crystal	symmetry	system	functional	result	experimental value
ordered Ba2Sn0.5Ge0.5Se0.5S3.5	P1	-	vdW-DF3-opt1	harmonic average of the effective mass of holes over crystal directions 0.493 m₀	-
Ir2BaP2	I4/mmm	constrained to the BaIr2As2 lattice	HSE	computed VBM–CBM gap 0.00 eV	-
ScFrSe2	P63/mmc	-	r²SCAN	formation enthalpy -1.80 eV/atom	-
Pt3Hf2Ca	P4/mmm	-	HSE	computed VBM–CBM gap 0.00 eV	-
Pd6Sc2ZrMg3	Immm	-	PET-OMAD-S (machine-learned potential)	Hill-averaged shear modulus GH 35.99 GPa; Young's modulus (Voigt–Reuss–Hill average) 97.45 GPa; Poisson's ratio (Hill) 0.354; polycrystalline longitudinal elastic wave velocity vl 4.635 km s⁻¹; S-wave velocity of the polycrystalline material 2.203 km s⁻¹; Debye temperature from elastic constants 288.9 K	-
Na3ClF2	P-3m1	-	HSE	density 2.531 g/cc; average distance from each atom to its closest neighbor 2.454 Å; a 3.531 Å; c-axis length 8.655 Å; ⟨d⟩ from the Cl site to its 6 NNs 2.700 Å	-
gallium(II) sulfide (GaS)	Pnnm	-	GGA-PBEsol	computed lowest direct bandgap 2.159 eV	GaS (P63/mmc): smallest direct gap 2.92 eV (modulated reflectance at room temperature)
GaPtHf	P63/mmc	-	MACE-MPA-0 (machine-learned potential)	lowest optical-branch frequency at the BZ center (negative for an imaginary mode) -61.05 1/cm	-
GaIn2AsP2	I-4m2	-	SOGGA	computed VBM–CBM gap 0.47 eV	-
ordered MgS0.5Se0.5	R-3m	-	r²SCAN	lowest optical-branch frequency at the BZ center (negative for an imaginary mode) 137.2 1/cm	-
zinc-blende CdTe	F-43m	-	GLLB-SC	computed VBM–CBM gap 1.33 eV	band gap 1.56 eV (zincblende, 300 K)
InTl2YCl6	R3	-	GGA-PBEsol	formation enthalpy -1.50 eV/atom	-